Relaxed structures from a DFT study of Pd on Y's site in Y3Al5O12 (Ia-3d)

They can include metastable forms and reference structures, such as a clean host or a free molecule. Learned potentials proposed many of the starting structures, and made any amorphous part.

A periodic cell (Al20O48PdY11, charge -1), relaxed in r2SCAN with forces of up to 0.27 eV/Å left:
80
Lattice="6.0052 6.0052 -6.0052 6.0052 6.0052 6.0052 6.0052 -6.0052 -6.0052" pbc="T T T"
O 11.587 0.608 -10.245
Al 10.555 -0.028 -8.947
O 13.264 2.43 -8.614
O 9.395 1.221 -8.413
Al 12.002 2.991 -7.496
O 8.413 3.371 -7.213
O 7.807 -0.36 -6.617
O 6.588 -4.225 -6.392
O 11.388 1.793 -6.37
O 12.606 4.213 -6.372
Al 9.024 -1.487 -6.006
Y 9.013 1.496 -5.999
Al 9.016 4.495 -5.992
Y 15.007 4.511 -5.99
O 6.603 1.782 -5.662
O 10.222 -0.365 -5.364
O 7.752 5.612 -5.429
O 13.791 6.376 -5.393
O 8.426 -2.613 -4.782
O 14.415 2.663 -4.783
O 9.63 3.37 -4.794
Y 6.003 -2.956 -4.531
Al 5.999 2.985 -4.509
Y 12.004 2.998 -4.496
O 6.386 -0.596 -4.221
O 12.357 0.619 -4.189
O 11.623 5.412 -4.222
Pd 7.508 6.665 -3.66
O 8.663 1.188 -3.62
O 15.388 4.805 -3.597
O 9.432 7.244 -3.61
O 4.764 2.4 -3.379
O 7.23 3.439 -3.393
O 13.231 8.397 -3.372
Al 3.015 -2.999 -3.013
Y 4.499 0.019 -3.019
Al 7.511 0.008 -2.998
Y 10.511 0.018 -3.018
Al 8.985 3.025 -2.997
Al 15.008 3.018 -3.006
Al 10.465 5.946 -2.972
Y 13.511 6.015 -3.01
O 4.811 -2.402 -2.641
O 10.798 2.363 -2.634
O 13.21 3.617 -2.639
O 8.641 -1.213 -2.384
O 2.62 1.222 -2.403
O 9.46 4.7 -2.335
O 6.362 0.578 -1.791
O 11.635 6.602 -1.799
O 5.554 5.341 -1.695
Al 11.994 3.005 -1.512
Y 6.042 3.097 -1.539
Y 12.018 8.995 -1.505
O 8.384 2.605 -1.207
O 3.567 3.367 -1.219
O 9.624 8.65 -1.203
O 4.197 -0.361 -0.6
O 10.208 0.367 -0.594
O 11.445 4.224 -0.362
O 7.783 6.399 -0.435
Y 8.972 4.546 -0.092
Al 5.991 0.013 -0.002
Al 11.969 -0.013 -0.039
Y 3.004 1.526 -0.045
Al 9.001 1.512 0.015
Al 6.03 6.002 -0.02
Al 12.015 6.011 -0.013
Al 9.014 7.516 0.019
O 5.396 1.8 0.345
O 6.629 4.212 0.4
O 11.395 10.212 0.361
O 10.249 6.386 0.606
O 9.616 2.659 1.205
Al 6.012 2.99 1.491
O 8.649 4.793 2.425
O 4.805 3.598 2.637
Al 3.043 3.042 3.017
Al 7.503 6.002 2.996
O 6.372 5.387 4.217

A periodic cell (Al20O48PdY11, charge -1, atomic moments summing to 1.9 μB), relaxed in r2SCAN with forces of up to 0.11 eV/Å left:
80
Lattice="6.0052 6.0052 -6.0052 6.0052 6.0052 6.0052 6.0052 -6.0052 -6.0052" pbc="T T T"
O 11.622 0.65 -10.28
Al 10.569 0.003 -9.036
O 13.229 2.498 -8.607
O 9.396 1.204 -8.425
Al 11.983 3.032 -7.492
O 8.415 3.34 -7.236
O 7.797 -0.376 -6.619
O 6.617 -4.21 -6.405
O 11.4 1.795 -6.377
O 12.61 4.225 -6.358
Al 9.01 -1.515 -6.017
Al 12.005 -0.002 -6.001
Y 9.008 1.492 -6.01
Al 9.009 4.495 -6.029
Y 15.027 4.511 -6.001
Al 6.029 5.994 -5.994
O 6.601 1.774 -5.67
O 7.787 5.625 -5.562
O 10.227 -0.381 -5.417
O 13.804 6.368 -5.393
O 8.399 -2.632 -4.794
O 14.417 2.653 -4.785
O 9.622 3.369 -4.81
Y 6.009 -3.049 -4.513
Al 6.006 2.981 -4.515
Y 12.001 3.01 -4.498
O 6.38 -0.597 -4.22
O 12.368 0.609 -4.216
O 11.622 5.408 -4.22
O 8.67 1.188 -3.634
O 15.404 4.791 -3.601
O 9.358 7.231 -3.603
O 4.774 2.384 -3.388
O 7.228 3.444 -3.384
O 13.224 8.395 -3.382
Y 4.502 0 -3.006
Al 7.518 0.001 -3.012
Y 10.511 0.004 -2.999
Al 3.011 3.003 -2.998
Al 8.987 3.016 -3.016
Al 10.454 5.979 -3.002
Y 13.513 6.001 -3.008
Pd 7.515 6.292 -2.714
O 4.783 -2.397 -2.644
O 10.798 2.393 -2.641
O 13.222 3.618 -2.641
O 8.653 -1.212 -2.396
O 2.624 1.21 -2.411
O 9.396 4.738 -2.356
O 6.385 0.593 -1.796
O 5.661 5.408 -1.779
O 11.625 6.59 -1.801
Y 6.034 3.029 -1.538
Al 12.005 3.009 -1.509
Y 12.012 9.006 -1.512
O 8.4 2.606 -1.21
O 3.604 3.359 -1.221
O 9.621 8.639 -1.21
O 4.236 -0.384 -0.622
O 10.223 0.362 -0.614
O 7.79 6.411 -0.507
O 11.418 4.21 -0.357
Al 6 0.006 -0.002
Y 2.977 1.465 0.023
Al 9.017 1.495 0.004
Y 9.007 4.501 -0.046
Al 12.009 5.994 -0.01
Al 9.039 7.524 0.028
O 5.407 1.784 0.353
O 6.618 4.216 0.368
O 11.399 10.205 0.364
O 10.233 6.368 0.604
O 9.601 2.648 1.204
Al 6.006 2.992 1.484
O 8.634 4.788 2.401
O 4.79 3.593 2.619
Al 3.011 3.009 2.999
Al 9.011 2.995 2.99
Al 7.498 5.998 3.002
O 6.347 5.376 4.188

A periodic cell (Al20O48PdY11, charge +1), relaxed in r2SCAN with forces of up to 0.15 eV/Å left:
80
Lattice="6.0052 6.0052 -6.0052 6.0052 6.0052 6.0052 6.0052 -6.0052 -6.0052" pbc="T T T"
O 11.814 0.628 -10.204
Al 10.6 0.022 -9.052
Al 9.021 2.983 -9.016
O 13.188 2.387 -8.561
O 9.428 1.196 -8.427
Al 11.93 3.032 -7.459
O 8.429 3.332 -7.243
O 7.784 -0.393 -6.619
O 6.604 -4.201 -6.408
O 12.602 4.222 -6.359
O 11.389 1.786 -6.35
Al 9 -1.526 -6.011
Al 11.981 0.011 -5.967
Y 8.986 1.485 -6.003
Al 9.02 4.487 -6.035
Y 15.03 4.522 -5.984
Al 6.068 5.979 -6.011
O 6.581 1.762 -5.684
O 7.816 5.633 -5.572
O 10.233 -0.393 -5.446
O 13.791 6.365 -5.39
O 8.403 -2.66 -4.776
O 14.419 2.654 -4.786
O 9.603 3.368 -4.799
Y 6.012 -3.007 -4.54
Al 5.987 2.968 -4.528
Y 11.995 3.024 -4.491
O 6.372 -0.619 -4.229
O 12.396 0.602 -4.232
O 11.576 5.401 -4.207
O 8.675 1.166 -3.635
O 15.449 4.805 -3.601
O 9.215 7.196 -3.48
O 4.761 2.368 -3.396
O 7.196 3.397 -3.383
O 13.236 8.395 -3.393
Al 9.035 -2.954 -2.993
Y 4.502 0 -3.003
Al 7.503 -0.002 -3.02
Y 10.507 0 -2.997
Al 3.02 3.008 -3.003
Al 8.935 2.981 -3.04
Al 10.433 5.965 -2.986
Y 13.515 6.002 -3.004
O 4.799 -2.392 -2.656
O 10.758 2.457 -2.642
O 13.233 3.62 -2.646
Pd 7.55 6.391 -2.601
O 8.621 -1.229 -2.396
O 2.623 1.212 -2.397
O 9.154 4.847 -2.392
O 6.387 0.608 -1.795
O 5.835 5.525 -1.832
O 11.593 6.578 -1.804
Y 6.045 2.967 -1.549
Al 12.003 3.016 -1.521
Y 12.037 9.015 -1.516
O 8.417 2.612 -1.203
O 3.634 3.385 -1.231
O 9.634 8.668 -1.217
O 4.242 -0.388 -0.634
O 10.25 0.363 -0.57
O 7.829 6.47 -0.612
O 11.37 4.219 -0.391
Al 5.991 0.001 0
Y 2.961 1.462 -0.044
Al 9.015 1.484 0.007
Y 8.999 4.472 0.016
Al 12.002 5.993 -0.02
Al 9.099 7.565 0.034
O 6.617 4.236 0.34
O 5.376 1.775 0.381
O 11.414 10.216 0.362
O 10.213 6.353 0.61
O 9.637 2.616 1.214
Al 6.016 3 1.476
O 8.639 4.778 2.382
O 4.786 3.578 2.61
Al 7.514 5.991 3.002
O 6.349 5.381 4.176

A periodic cell (Al20O48PdY11, charge +1, atomic moments summing to 1.9 μB), relaxed in r2SCAN with forces of up to 0.11 eV/Å left:
80
Lattice="6.0052 6.0052 -6.0052 6.0052 6.0052 6.0052 6.0052 -6.0052 -6.0052" pbc="T T T"
O 11.761 0.664 -10.183
Al 10.571 0.012 -9.03
Al 9.022 2.99 -9.008
O 13.235 2.401 -8.586
O 9.416 1.197 -8.41
Al 11.972 3.006 -7.477
O 8.422 3.349 -7.23
O 7.784 -0.378 -6.616
O 6.604 -4.205 -6.392
O 11.392 1.777 -6.366
O 12.603 4.218 -6.365
Al 9.003 -1.513 -6.016
Al 12.016 0.013 -5.989
Y 8.998 1.495 -6.005
Al 9.018 4.488 -6.014
Y 15.02 4.512 -5.998
Al 6.039 5.994 -6.015
Al 11.995 6.002 -6.001
O 6.591 1.778 -5.664
O 10.243 -0.386 -5.454
O 7.785 5.622 -5.499
O 13.79 6.368 -5.394
O 8.409 -2.646 -4.785
O 14.421 2.65 -4.789
O 9.612 3.376 -4.781
Y 6.026 -2.976 -4.52
Al 5.993 2.992 -4.523
Y 12.004 3.013 -4.5
O 6.375 -0.607 -4.229
O 12.386 0.604 -4.218
O 11.596 5.4 -4.206
O 8.659 1.187 -3.621
O 15.432 4.806 -3.607
O 9.206 7.138 -3.582
O 4.785 2.384 -3.383
O 7.225 3.49 -3.389
O 13.236 8.399 -3.382
Al 9.006 -2.983 -2.991
Y 4.506 0.002 -3.003
Al 7.501 0 -3.011
Y 10.508 -0.002 -3.004
Al 3.02 3.011 -3.008
Al 8.97 2.99 -3.019
Al 10.454 5.984 -2.994
Y 13.515 6.004 -3.007
Pd 7.515 6.192 -2.835
O 4.806 -2.399 -2.644
O 10.771 2.443 -2.632
O 13.235 3.618 -2.643
O 8.631 -1.22 -2.397
O 2.629 1.22 -2.399
O 9.242 4.849 -2.347
O 5.821 5.434 -1.881
O 6.382 0.605 -1.785
O 11.607 6.603 -1.809
Y 6.042 2.97 -1.525
Al 12.011 3.018 -1.513
Y 12.024 9.009 -1.51
O 8.413 2.621 -1.207
O 3.636 3.392 -1.233
O 9.625 8.645 -1.228
O 4.219 -0.377 -0.619
O 10.245 0.374 -0.569
O 7.782 6.433 -0.578
O 11.382 4.226 -0.389
Y 2.97 1.483 -0.039
Al 9.008 1.494 0.011
Y 8.984 4.492 0.024
Al 11.999 6.007 -0.015
Al 9.048 7.539 0.009
O 5.374 1.771 0.387
O 6.604 4.224 0.354
O 11.405 10.232 0.37
O 10.212 6.365 0.603
O 9.636 2.618 1.22
Al 6.011 2.993 1.487
O 8.641 4.782 2.395
O 4.773 3.559 2.617
Al 7.515 6 3.003
O 6.363 5.392 4.195

A periodic cell (Al20O48PdY11, charge +3), relaxed in r2SCAN with forces of up to 0.14 eV/Å left:
80
Lattice="6.0052 6.0052 -6.0052 6.0052 6.0052 6.0052 6.0052 -6.0052 -6.0052" pbc="T T T"
O 11.787 0.639 -10.137
Al 9.034 -2.974 -9.024
Al 10.54 0.007 -9.016
Al 9.032 2.992 -9.005
O 13.262 2.275 -8.615
O 9.415 1.206 -8.394
Al 11.994 2.951 -7.494
O 8.425 3.37 -7.215
O 7.774 -0.353 -6.607
O 6.602 -4.216 -6.381
O 11.391 1.756 -6.363
O 12.592 4.203 -6.393
Al 8.991 -1.49 -6.005
Al 12 0.005 -5.977
Y 8.998 1.509 -6.008
Al 9.031 4.488 -5.993
Y 14.999 4.512 -6.018
Al 11.993 5.999 -6.005
O 6.595 1.82 -5.626
O 10.231 -0.371 -5.424
O 7.747 5.613 -5.389
O 13.777 6.378 -5.415
O 8.403 -2.639 -4.786
O 14.431 2.652 -4.805
O 9.613 3.39 -4.757
Y 6.028 -2.954 -4.527
Y 12.028 3.019 -4.506
Al 5.986 3.072 -4.534
O 6.372 -0.601 -4.238
O 12.408 0.599 -4.221
O 11.608 5.396 -4.209
O 9.221 7.104 -3.687
O 8.612 1.245 -3.593
O 15.416 4.815 -3.628
O 4.842 2.432 -3.366
O 7.261 3.77 -3.417
O 13.246 8.408 -3.373
Al 9.01 -2.996 -3.011
Y 4.514 0.008 -3.01
Al 7.484 0.007 -3.007
Y 10.493 0.007 -3.005
Al 9.02 3.007 -3.004
Pd 7.483 5.987 -3.037
Al 10.475 6.016 -3.009
Y 13.515 6.014 -3.008
O 4.834 -2.412 -2.649
O 10.783 2.448 -2.634
O 13.248 3.619 -2.641
O 8.615 -1.224 -2.419
O 2.656 1.244 -2.415
O 9.219 4.924 -2.338
O 5.789 5.366 -1.899
O 6.369 0.615 -1.779
O 11.608 6.631 -1.805
Y 6.028 2.966 -1.482
Al 12.025 3.021 -1.513
Y 12.027 9.008 -1.511
O 9.613 8.634 -1.259
O 8.397 2.657 -1.236
O 3.641 3.421 -1.226
O 4.186 -0.356 -0.614
O 10.226 0.39 -0.598
O 7.75 6.407 -0.611
O 11.375 4.239 -0.407
Y 2.98 1.529 -0.064
Al 11.992 0.015 -0.032
Al 8.988 1.51 -0.013
Y 8.986 4.498 0.049
Al 11.993 6.028 -0.01
Al 9.03 7.536 -0.022
O 11.386 10.27 0.343
O 5.371 1.782 0.395
O 6.6 4.232 0.367
O 10.196 6.38 0.605
O 9.644 2.604 1.213
Al 6.018 3.001 1.504
O 8.658 4.781 2.403
O 4.775 3.574 2.624
Al 7.542 6.015 2.998
O 6.407 5.422 4.216

A periodic cell (Al20O48PdY11, charge -3), relaxed in r2SCAN with forces of up to 0.14 eV/Å left:
80
Lattice="6.0052 6.0052 -6.0052 6.0052 6.0052 6.0052 6.0052 -6.0052 -6.0052" pbc="T T T"
O 11.551 0.673 -10.297
Al 9.016 -2.979 -8.989
Al 10.584 0.025 -9.009
O 13.244 2.568 -8.621
O 9.38 1.234 -8.436
Al 12.012 3.023 -7.499
O 8.407 3.351 -7.236
O 7.805 -0.358 -6.634
O 6.616 -4.206 -6.404
O 11.366 1.815 -6.371
O 12.616 4.223 -6.344
Al 9.009 -1.498 -6.02
Al 11.971 0.007 -5.969
Y 9.015 1.499 -6.028
Al 9.013 4.501 -6.03
Y 15.026 4.528 -6
Al 6.033 6.01 -5.964
O 6.603 1.78 -5.679
O 7.793 5.631 -5.583
O 10.194 -0.368 -5.355
O 13.818 6.382 -5.396
O 8.386 -2.596 -4.798
O 14.439 2.705 -4.765
O 9.642 3.354 -4.833
Y 6.029 -3.083 -4.478
Al 6.013 2.977 -4.517
Y 11.993 3.011 -4.49
O 6.379 -0.568 -4.223
O 12.312 0.632 -4.155
O 11.649 5.454 -4.243
O 9.532 7.341 -3.724
O 8.668 1.179 -3.64
O 15.392 4.816 -3.582
O 4.787 2.413 -3.372
O 7.271 3.408 -3.425
O 13.208 8.399 -3.379
Y 4.502 0.013 -3.007
Al 7.52 -0.006 -3.01
Y 10.506 -0.008 -2.976
Al 9.026 2.965 -3.025
Al 10.44 6.019 -3.02
Y 13.505 6.018 -3.011
Al 8.998 8.987 -3.01
O 4.78 -2.39 -2.629
O 10.826 2.292 -2.631
O 13.197 3.634 -2.638
O 8.658 -1.196 -2.373
O 2.625 1.227 -2.433
O 9.716 4.551 -2.404
Pd 7.821 5.814 -2.403
O 6.387 0.57 -1.799
O 11.63 6.601 -1.797
O 5.464 5.37 -1.661
Al 11.98 3.019 -1.502
Y 6.081 3.145 -1.545
Y 12.007 9.017 -1.512
O 8.406 2.592 -1.226
O 3.56 3.347 -1.207
O 9.626 8.652 -1.199
O 4.239 -0.374 -0.619
O 10.224 0.369 -0.608
O 11.454 4.212 -0.318
O 7.71 6.478 -0.242
Y 8.969 4.572 -0.128
Al 6.01 0.027 -0.014
Al 9.029 1.515 0.012
Al 12.01 5.995 -0.012
Al 9.022 7.547 0.041
Y 2.985 1.478 0.061
O 5.449 1.817 0.292
O 6.599 4.23 0.417
O 11.398 10.208 0.376
O 10.244 6.398 0.595
O 9.577 2.691 1.195
Al 5.98 2.988 1.491
O 8.631 4.804 2.427
O 4.798 3.635 2.636
Al 9.007 3.019 2.978
Al 7.489 6.013 3.006
O 6.353 5.375 4.206

A periodic cell (Al20O48PdY11, charge -2, atomic moments summing to 1 μB), relaxed in r2SCAN with forces of up to 0.14 eV/Å left:
80
Lattice="6.0052 6.0052 -6.0052 6.0052 6.0052 6.0052 6.0052 -6.0052 -6.0052" pbc="T T T"
O 11.493 0.614 -10.313
Al 10.558 -0.031 -8.982
O 13.278 2.561 -8.582
O 9.393 1.207 -8.419
Al 12.012 3.028 -7.488
O 8.427 3.337 -7.235
O 7.819 -0.372 -6.613
O 6.604 -4.23 -6.404
O 11.401 1.803 -6.376
O 12.61 4.23 -6.341
Al 9.037 -1.504 -6.012
Al 6.021 -0.013 -5.999
Y 9.023 1.485 -6.003
Al 9.024 4.483 -6.032
Y 15.025 4.509 -5.993
O 6.616 1.778 -5.66
O 7.757 5.576 -5.566
O 10.232 -0.369 -5.38
O 13.815 6.373 -5.386
O 8.426 -2.605 -4.781
O 14.42 2.657 -4.782
O 9.633 3.372 -4.806
Y 6.044 -3.052 -4.491
Al 6.01 2.982 -4.51
Y 12.012 2.999 -4.489
O 6.395 -0.591 -4.211
O 12.364 0.625 -4.198
O 11.643 5.413 -4.21
O 8.672 1.194 -3.629
O 15.382 4.778 -3.583
O 9.543 7.309 -3.619
Pd 7.516 6.523 -3.524
O 4.777 2.392 -3.379
O 7.237 3.441 -3.39
O 13.224 8.387 -3.373
Y 4.509 0.004 -3.009
Al 7.528 0.006 -2.998
Y 10.518 0.013 -3.017
Al 3.004 2.996 -2.991
Al 8.995 3.034 -3.002
Al 10.478 5.977 -2.973
Y 13.519 6.001 -2.998
O 4.798 -2.404 -2.633
O 10.804 2.377 -2.634
O 13.216 3.609 -2.631
O 8.675 -1.191 -2.376
O 2.629 1.207 -2.412
O 9.482 4.71 -2.336
O 6.383 0.577 -1.788
O 11.657 6.584 -1.776
O 5.547 5.338 -1.708
Al 11.998 3.008 -1.498
Y 6.042 3.087 -1.537
Y 12.016 8.994 -1.508
O 8.399 2.607 -1.209
O 3.576 3.332 -1.204
O 9.646 8.646 -1.193
O 4.229 -0.373 -0.601
O 10.213 0.366 -0.634
O 7.793 6.392 -0.44
O 11.453 4.206 -0.33
Y 8.99 4.54 -0.085
Al 6.008 0.017 0.007
Al 11.989 -0.017 -0.03
Y 2.981 1.482 0.047
Al 9.021 1.506 0.01
Al 6.036 6.004 -0.033
Al 9.021 7.512 0.019
O 5.431 1.799 0.335
O 6.631 4.211 0.394
O 11.389 10.198 0.36
O 10.254 6.382 0.61
O 9.599 2.665 1.203
Al 6.009 2.991 1.494
O 8.646 4.788 2.423
O 4.817 3.636 2.634
Al 3.04 3.029 3.017
Al 9.023 2.994 2.984
Al 7.502 5.999 2.995
O 6.355 5.377 4.191

A periodic cell (Al20O48PdY11, atomic moments summing to 0.9 μB), relaxed in r2SCAN with forces of up to 0.11 eV/Å left:
80
Lattice="6.0052 6.0052 -6.0052 6.0052 6.0052 6.0052 6.0052 -6.0052 -6.0052" pbc="T T T"
O 11.671 0.673 -10.284
Al 10.605 0.028 -9.053
O 13.206 2.447 -8.595
O 9.421 1.199 -8.419
Al 11.96 3.031 -7.48
O 8.416 3.337 -7.241
O 7.791 -0.388 -6.614
O 6.613 -4.199 -6.422
O 11.397 1.794 -6.362
O 12.606 4.227 -6.361
Al 9.01 -1.523 -6.014
Al 12.021 0.019 -5.982
Y 9.004 1.49 -6.011
Al 9.011 4.488 -6.034
Y 15.029 4.517 -5.992
Al 6.037 5.995 -6.005
Al 11.997 6.006 -6.001
O 6.593 1.766 -5.679
O 7.797 5.632 -5.576
O 10.246 -0.39 -5.457
O 13.796 6.366 -5.385
O 8.412 -2.656 -4.788
O 14.421 2.665 -4.773
O 9.608 3.372 -4.801
Y 6.006 -3.029 -4.528
Al 5.99 2.968 -4.526
Y 11.998 3.018 -4.501
O 6.381 -0.611 -4.225
O 12.375 0.613 -4.207
O 11.595 5.404 -4.207
O 8.674 1.172 -3.637
O 15.444 4.806 -3.589
O 9.235 7.174 -3.51
O 4.767 2.373 -3.39
O 7.208 3.401 -3.388
O 13.227 8.396 -3.386
Al 9 -2.974 -2.986
Y 4.507 -0.004 -3.005
Al 7.506 0.003 -3.015
Y 10.509 0.001 -2.999
Al 3.02 3.016 -3
Al 8.958 2.993 -3.028
Al 10.446 5.957 -2.982
Y 13.525 6.004 -3.003
Al 15.018 8.995 -3.011
Pd 7.581 6.32 -2.68
O 4.786 -2.394 -2.649
O 10.774 2.439 -2.641
O 13.232 3.629 -2.645
O 8.632 -1.217 -2.395
O 2.626 1.217 -2.4
O 9.259 4.789 -2.373
O 5.844 5.505 -1.855
O 6.385 0.604 -1.788
O 11.608 6.58 -1.803
Y 6.051 2.981 -1.542
Al 12.006 3.023 -1.521
Y 12.018 9.007 -1.513
O 8.406 2.609 -1.204
O 3.638 3.385 -1.232
O 9.617 8.649 -1.209
O 4.235 -0.386 -0.626
O 10.229 0.368 -0.61
O 7.808 6.437 -0.484
O 11.385 4.219 -0.382
Y 2.959 1.467 -0.035
Al 9.012 1.49 0.009
Y 8.99 4.491 -0.001
Al 12.008 5.993 -0.01
Al 9.068 7.545 0.049
O 5.373 1.768 0.381
O 6.602 4.22 0.353
O 11.402 10.213 0.365
O 10.234 6.362 0.614
O 9.611 2.634 1.212
Al 6.004 2.991 1.481
O 8.632 4.787 2.396
O 4.771 3.561 2.614
Al 7.505 5.999 3.01
O 6.347 5.374 4.185

A periodic cell (Al20O48PdY11, atomic moments summing to 2.8 μB), relaxed in r2SCAN with forces of up to 0.11 eV/Å left:
80
Lattice="6.0052 6.0052 -6.0052 6.0052 6.0052 6.0052 6.0052 -6.0052 -6.0052" pbc="T T T"
O 11.684 0.65 -10.201
Al 10.552 -0.005 -9.009
Al 9.022 2.991 -9.009
O 13.254 2.398 -8.606
O 9.397 1.202 -8.411
Al 12 2.99 -7.492
O 8.419 3.358 -7.225
O 7.787 -0.37 -6.618
O 6.606 -4.211 -6.386
O 11.39 1.778 -6.371
O 12.611 4.212 -6.373
Al 9 -1.507 -6.016
Al 11.996 -0.006 -6.008
Y 9.002 1.498 -6.003
Al 9.012 4.497 -6.006
Y 15.02 4.507 -6.001
Al 6.029 6 -5.996
O 6.596 1.786 -5.651
O 7.782 5.627 -5.469
O 10.222 -0.381 -5.413
O 13.796 6.369 -5.401
O 8.393 -2.626 -4.789
O 14.414 2.637 -4.798
O 9.616 3.376 -4.785
Y 6.026 -3.006 -4.508
Al 6.003 3.006 -4.513
Y 12.004 3.009 -4.504
O 6.371 -0.597 -4.228
O 12.383 0.6 -4.224
O 11.62 5.4 -4.215
O 8.648 1.204 -3.615
O 15.405 4.795 -3.609
O 9.364 7.228 -3.649
O 4.79 2.396 -3.379
O 7.232 3.546 -3.383
O 13.233 8.397 -3.375
Y 4.506 0.004 -3
Al 7.506 -0.001 -3.011
Y 10.508 -0.001 -3.005
Al 3.011 3.002 -3.006
Al 8.985 3.013 -3.011
Al 10.467 6.008 -3.01
Y 13.513 6.003 -3.007
Pd 7.507 6.121 -2.887
O 4.808 -2.407 -2.639
O 10.783 2.423 -2.633
O 13.229 3.609 -2.642
O 8.638 -1.22 -2.403
O 2.63 1.215 -2.409
O 9.335 4.816 -2.353
O 6.381 0.597 -1.79
O 5.652 5.365 -1.784
O 11.622 6.604 -1.802
Y 6.027 3.011 -1.514
Al 12.011 3.011 -1.507
Y 12.019 9.012 -1.507
O 8.407 2.625 -1.212
O 3.606 3.37 -1.22
O 9.63 8.643 -1.227
O 4.22 -0.373 -0.61
O 10.237 0.373 -0.584
O 7.764 6.409 -0.603
O 11.4 4.219 -0.374
Al 5.999 0 -0.002
Y 2.982 1.491 0.006
Al 9.009 1.498 0.005
Y 8.989 4.5 -0.003
Al 11.998 6.006 -0.013
Al 9.02 7.523 -0.015
O 5.404 1.785 0.366
O 6.621 4.221 0.375
O 11.403 10.23 0.369
O 10.207 6.371 0.593
O 9.62 2.631 1.214
Al 6.015 2.994 1.494
O 8.645 4.782 2.404
O 4.793 3.596 2.62
Al 3.017 3 2.995
Al 7.51 5.999 3
O 6.367 5.396 4.205

A periodic cell (Al20O48PdY11, charge +3), relaxed in r2SCAN with forces of up to 0.24 eV/Å left:
80
Lattice="6.0052 6.0052 -6.0052 6.0052 6.0052 6.0052 6.0052 -6.0052 -6.0052" pbc="T T T"
O 11.553 0.69 -10.38
Al 10.602 0.042 -9.075
Al 9.054 -2.951 -9.026
O 13.187 2.296 -8.63
O 9.429 1.222 -8.401
Al 11.955 2.974 -7.496
O 8.399 3.387 -7.151
O 7.79 -0.377 -6.607
O 6.676 -4.287 -6.395
O 11.411 1.742 -6.381
O 12.56 4.206 -6.384
Y 14.939 4.539 -6.053
Al 8.999 -1.496 -5.994
Al 12.001 0.009 -5.995
Y 9.002 1.47 -6.039
Al 11.968 5.999 -5.972
Al 9.078 4.383 -5.873
O 6.548 1.786 -5.689
O 10.243 -0.381 -5.437
O 13.746 6.386 -5.404
O 8.404 -2.662 -4.792
O 14.476 2.669 -4.8
O 9.772 3.252 -4.758
Al 5.905 3.028 -4.646
O 7.76 5.042 -4.581
Y 5.974 -3.052 -4.53
Y 12.075 2.97 -4.497
O 6.359 -0.606 -4.23
O 12.424 0.592 -4.235
O 11.62 5.38 -4.208
O 7.399 3.766 -3.876
O 8.597 1.229 -3.594
O 15.442 4.813 -3.591
O 9.287 7.158 -3.527
O 4.887 2.459 -3.363
O 13.23 8.413 -3.367
Al 9.011 -2.968 -3.013
Y 4.497 -0.03 -3.031
Al 7.463 0 -3
Y 10.498 -0.018 -3.046
Al 9.115 2.941 -3.019
Al 10.514 5.96 -2.987
Y 13.547 6.001 -3.003
Al 15.008 9.009 -2.999
O 4.787 -2.394 -2.647
O 10.834 2.4 -2.602
O 13.274 3.607 -2.629
Pd 7.727 6.26 -2.615
O 8.585 -1.24 -2.431
O 2.686 1.252 -2.413
O 9.253 4.814 -2.372
O 5.907 5.457 -1.923
O 6.312 0.584 -1.765
O 11.624 6.58 -1.791
Y 6.027 2.973 -1.484
Al 12.071 2.991 -1.499
Y 12.013 9.007 -1.547
O 8.328 2.668 -1.302
O 9.615 8.659 -1.256
O 3.664 3.404 -1.209
O 10.091 0.414 -0.733
O 7.816 6.491 -0.647
O 4.068 -0.34 -0.475
O 11.402 4.185 -0.382
Al 11.745 0.073 -0.072
Y 2.999 1.586 -0.1
Al 8.913 1.529 -0.043
Y 9 4.497 0.04
Al 12.013 5.987 -0.011
Al 9.104 7.568 0.006
O 6.623 4.243 0.34
O 11.323 10.276 0.285
O 5.37 1.816 0.369
O 10.207 6.356 0.616
O 9.548 2.652 1.168
Al 6.024 3.025 1.493
O 8.626 4.79 2.421
O 4.78 3.607 2.605
Al 7.528 6.03 3.033
O 6.388 5.454 4.266
